Computed values

* Ag3Co2 in R-3m: GGA-PBEsol min. optical phonon freq. at Γ (imag. as negative) 51.84 cm^-1
* W2CuPt in P4/mmm: SOGGA min. optical phonon freq. at Γ (imag. as negative) 111.0 cm^-1
* Al4Cu in R-3m: EAM (force field) bulk modulus B0 86 GPa
* LuTlTe2 in R-3m: GGA-PBEsol bulk modulus B0 37 GPa
* Ge2SiC in Pmm2: r2SCAN+D3(BJ)-ATM (remark: doubtful: the k-mesh, or the interpolation on it, may be too coarse) V/N 16 Å³/atom
* wurtzite CdO in P63mc, relaxed from Cmc2_1: HSE12s (remark: doubtful: it includes the strain energy of another functional's geometry) total energy per atom referenced to the wurtzite (B4) structure 0.010 meV/atom
* AlMg2NaTe4 in I-42m, P = 1.5 GPa: GGA-PBEsol min. optical phonon freq. at Γ (imag. as negative) 35.37 cm^-1, mean high-frequency relative permittivity 5.948, orientationally averaged refractive index in the long-wavelength limit 2.439, ne − no -0.028
* α-Ti in P63/mmc, (10-10)-plane biaxial strain: -2.4%: AM05 mean density of states in a window of roughly ±0.2 eV centred on EF 1.210 states/eV per atom, average vF 2.615 10⁵ m/s, energy difference ΔE with respect to the unstrained lattice 12.99 meV/atom, direction-averaged in-plane stress σip (positive for tension) -4.301 GPa
* RuMo2Ti in I4/mmm: PET-MAD-S 1.6 (machine-learned potential) Hill-averaged shear modulus GH 85.23 GPa, modulus of elasticity (Hill average) 220.3 GPa, single-crystal elastic constant C11 285.6 GPa, single-crystal elastic constant C12 151.1 GPa, single-crystal elastic constant C13 98.19 GPa, single-crystal elastic constant C33 324.0 GPa
* IrAlLi2O4 in P2/m, (100)-plane biaxial strain: +1%: r²SCAN min. optical phonon freq. at Γ (imag. as negative) 120.2 cm^-1, mean high-frequency relative permittivity 4.173, orientationally averaged refractive index in the long-wavelength limit 2.043
* Ag3HF2 in P-3m1, at the lattice parameters of Na3HF2: HSE (remark: doubtful) calculated smallest valence-to-conduction band gap at the same k-point 2.443 eV
* Al2In3AsSb4 in R3m: HSE calculated band gap 0.3 eV
* Sb2Se2Te in R3m, uniaxially strained by -3% along [0001]: HSE06+D3(BJ) calculated band gap 0.3 eV
* Ru5Ti in Amm2: r²SCAN V/N 14 Å³/atom
* WV4Hf in F-43m: HSE V/N 15 Å³/atom
* ordered Mg0.75Zn0.25Te in Pmm2: PBEsol+U V/N 32 Å³/atom
* Co2Al2PbSi in Imma, on the lattice of Co2Al2SiGe: r²SCAN (remark: without LO-TO splitting) highest-frequency Γ mode without LO–TO splitting 480 cm^-1
* chalcopyrite ZnGeP2 in I-42d, (110)-plane biaxial strain: -0.5%: GGA-PBEsol (remark: doubtful) mean high-frequency relative permittivity 12.21, orientationally averaged refractive index in the long-wavelength limit 3.495 [experiment: unstrained ZnGeP2 (chalcopyrite, I-42d): electronic permittivity = 10.07, refractive index = 3.09]
* Ga3Au6Nb2Ta in Cmmm: r²SCAN calculated band gap 0.0 eV
* rhombohedral MoS2: LDA (VWN) calculated smallest valence-to-conduction band gap at the same k-point 1.800 eV
* CoMo2Ti in Imm2: MACE-MPA-0 (machine-learned potential) (remark: without LO-TO splitting) highest-frequency Γ mode without LO–TO splitting 270 cm^-1
* CsCO3 in R-3c: DFT-LDA V/N 21 Å³/atom
* FeB-type TiSi, (100)-plane biaxial strain: +1.6%: PBEsol+DMFT calculated band gap 0.0 eV [experiment: unstrained TiSi (Pnma): band gap = 0 eV (metallic, no gap)]
* PtVO4 in I41md: r²SCAN (remark: not the ground state) min. optical phonon freq. at Γ (imag. as negative) 139.4 cm^-1
* Ga3InP2Sb2 in Pm, uniaxially strained by -1.5% along [100]: SevenNet-l3i5 (machine-learned potential) min. optical phonon freq. at Γ (imag. as negative) 38.81 cm^-1
* MoNb5 in Cmmm, uniaxially strained by -3.6% along [010]: HSEsol (remark: doubtful: differences from other cells or methods may come from unequal k-meshes, smearings or other settings; without LO-TO splitting) highest-frequency Γ mode without LO–TO splitting 245 cm^-1
* CsPbBr3 in I4/mcm, +0.8% biaxial strain in the (110) plane: GGA-PBEsol V/N 40 Å³/atom [experiment: unstrained CsPbBr3 (Pnma): volume = 39.66 Å³/atom (293 K, diffraction)]
* inverse Heusler GaNiCo2: PBEsol+SOC mean density of states in a window of roughly ±0.2 eV centred on EF 1.594 states/eV per atom, highest spin magnetic moment among all atomic sites 1.553 μ_B, maximum absolute local orbital moment 0.114 μ_B
* MgGeSe3 in R-3: MACE-MPA-0 (machine-learned potential) min. optical phonon freq. at Γ (imag. as negative) 58.42 cm^-1
* CrGe4 in Im-3m: MACE-MPA-0 (machine-learned potential) polycrystalline longitudinal elastic wave velocity vl 4.689 km/s, aggregate shear-wave velocity VS 2.724 km/s, ΘD (elastic) 352.1 K
* AgNa2RbO2 in Pnnm: r2SCAN+D3(BJ) mean high-frequency relative permittivity 3.435, orientationally averaged refractive index in the long-wavelength limit 1.853
* Heusler AlRu2Ta in Fm-3m: r²SCAN νH 0.260, polycrystalline longitudinal elastic wave velocity vl 6.275 km/s, aggregate shear-wave velocity VS 3.575 km/s, ΘD (elastic) 484.5 K